Simulation summary

MACE-MPA-0 (machine-learned potential) gives rhombohedral Al1 Co1 [No. 166] (under biaxial strain of +1% in the (0001) plane) a volume per atom of 12 Å³/atom.
PBE+D3(BJ) gives hexagonal In1 Te1 [No. 187] a volume per atom of 35 Å³/atom. Measurements on In1 Te1 (Fm-3m) find a volume of 29.22 Å³/atom (diffraction).
vdW-DF-C09 predicts that trigonal Ba1 C1 Cd2 Te1 [No. 156] has a volume per atom of 25 Å³/atom.
PET-MAD-S 1.6 (machine-learned potential) predicts that mu-Nb7Co6 has a volume per atom of 14 Å³/atom.
MACE-MPA-0 (machine-learned potential) predicts that EuGe2-type CaSi2 [P-3m1] (-2.25% biaxial strain in the (11-20) plane) has a volume per atom of 21 Å³/atom. When unstrained CaSi2 (P-3m1) is measured, the volume is 22.25 Å³/atom (diffraction).
AM05 gives ZrSn3S8 [R-3m] a volume per atom of 24 Å³/atom.
DFT (PBE) gives orthorhombic Si4 Ta1 Ti1 [No. 22] a volume per atom of 14 Å³/atom.
CHGNet 0.3.0 (machine-learned potential) predicts that 4H-Ge (under biaxial strain of +0.75% in the (0001) plane) has a volume per atom of 24 Å³/atom. As measured, unstrained Ge (Fd-3m) has a volume of 22.63 Å³/atom (298 K, diffraction).